First-principles data

According to PBE+D3(BJ), 2H-tin disulfide (-3.6% strain applied along the [1-100] axis) has a calculated smallest direct gap of 1.842 eV. Experimentally, unstrained SnS2 (P-3m1) has a smallest direct gap of 2.88 eV (optical measurement).
According to r2SCAN+D4, Cd3SSeTe [Imm2, #44] (biaxially strained by +2% in the (001) plane) has an energy relative to the unstrained cell of 2.643 meV/atom and a mean in-plane stress, positive in tension of 0.780 GPa.
At the PBE+D3(BJ) level, CsRbAuInCl6 [F-43m, #216] shows a calculated band gap of 0.00 eV.
At the PBEsol level, SiGa [I-4m2, #119] shows a density of states within about 0.2 eV of the Fermi level of 0.433 states/eV per atom and a mean Fermi velocity of 11.47 10⁵ m/s.
According to PBEsol, SnSi2O6 [C222, #21] (remark: doubtful) has a hole mass (harmonic mean over directions) of 1.936 m_e.
According to LDA, Fe2GaAs [P21] (+2% biaxial strain in the (001) plane, other dimensions held) has a calculated band gap of 0.00 eV.
According to LDA, Ta2VSi6 [C222, #21] (biaxially strained by +1.5% in the (001) plane) has a calculated band gap of 0.00 eV.
At the PBE level, AgCu5Sn2 [Pm, #6] (remark: doubtful: it includes the strain energy of another functional's geometry) shows a formation energy of 0.05 eV/atom.
According to PBEsol, Ba3ZrHf2O9 [P4/mmm, #123] has a density of 7.692 g/cm³, a mean distance to the nearest neighbour of 2.253 Å, a lattice constant a of 4.165 Å, a lattice constant c of 12.50 Å and a mean distance from the Hf site to its 6 nearest neighbours of 2.081 Å.
At the MACE-MPA-0 (machine-learned potential) level, Ca6CP2Te [P4/mmm, #123] (remark: without LO-TO splitting) shows a highest zone-center phonon frequency of 359 cm-1.
According to SevenNet-0 (machine-learned potential), BaCaSi4 [C2221, #20] (biaxially strained by +1.5% in the (010) plane) has a volume of 23.9 Å³/atom.
At the PET-OMat-S (machine-learned potential) level, tetragonal tin monophosphide shows a volume of 22.9 Å³/atom.
According to HSE06@PBE, a sheet of GaTe (on the lattice of GaSe) has an ionization energy of 4.59 eV.
At the PBE+D3 level, sodium carbonate [C2/m, #12] (+1% strain applied along the [001] axis) (remark: doubtful) shows a hole mass (harmonic mean over directions) of 2.977 m_e.
At the HSE06@PBE level, a nanosheet of molybdenum ditelluride (uniaxial strain of -0.8% in the sheet plane, transverse to the shortest primitive vector) shows an ionization energy of 4.96 eV.
According to PBE, SmCo8NiGa2 [I41/amd] has a lattice constant a of 9.823 Å and a lattice constant c of 6.452 Å.
At the PBEsol level, SnSiGe2 [R3m, #160] (biaxially strained by -2% in the (0001) plane) shows a strain normal to the (0001) plane of 0.949 %.
According to PET-OMat-S (machine-learned potential), Mn3Fe3Ga2 [C2/m] has a bulk modulus of 142 GPa.
According to PBEsol, Ni2NBr [P-4m2, #115] (in the Ni2NCl lattice) has a mean distance to the nearest neighbour of 1.942 Å and a mean distance from the Br site to its 4 nearest neighbours of 2.359 Å.
At the PBEsol level, Ru3NiSi4 [Pm] (-1.2% biaxial strain in the (100) plane) shows a longest distance from Ru to its first shell of neighbours of 2.464 Å and a strain normal to the (100) plane of 1.016 %.
At the SevenNet-0 (machine-learned potential) level, CrBi2SnO6 [R3, #146] shows a lowest optical phonon at the zone centre (negative if imaginary) of 68.81 cm⁻¹.
According to MACE-MPA-0 (machine-learned potential), YSc3InN5 [I4mm, #107] has a volume of 12.6 Å³/atom.
At the r2SCAN level, MoCo9 [P-6m2, #187] (biaxially strained by +1.6% in the (0001) plane) shows a volume of 11.5 Å³/atom.
According to PET-OMat-S (machine-learned potential), NiAuCuAl [F-43m] has a formation energy of -0.23 eV/atom.
According to LDA, high quartz (silica) (+1% strain applied along the [11-20] axis) has a calculated smallest direct gap of 5.684 eV. Experiment gives unstrained SiO2 (P42/mnm) an optical gap of 8.75 eV (single crystal, 290 K, optical absorption threshold).
At the WC level, antiperovskite MnFe3N shows a net magnetic moment of 1.83 μB/atom.
According to PBE, ZrRuC [P-62m] has a calculated band gap of 0.00 eV.
According to LDA, Pb2Si3C3Sn2 [R3m, #160] (8 GPa) has a lattice constant a of 3.153 Å, a lattice constant c of 56.71 Å, a density of 7.876 g/cm³, a mean distance to the nearest neighbour of 2.195 Å, a shortest distance from C to its first shell of neighbours of 1.812 Å and a longest distance from C to its first shell of neighbours of 2.033 Å.
At the BLYP+SOC level, a nanosheet of GeSn3O4 shows a calculated smallest direct gap of 2.763 eV.
At the LDA level, Hg4Cr2As3I3 [Pm, #6] (biaxially strained by +1.5% in the (100) plane) shows a density of states within about 0.4 eV of the Fermi level of 0.240 states/eV per atom, a spin polarisation near the Fermi level of 69.93 % and a largest spin moment on one atom of 4.246 μB.
According to PET-OMAD-S (machine-learned potential), TaNb3As2Sb2 [Cm, #8] has a bulk modulus of 147 GPa.
At the HSE06@PBE level, CaSnPbCl6 [P312, #149] (biaxially strained by -1.2% in the (0001) plane) shows a calculated smallest direct gap of 3.818 eV.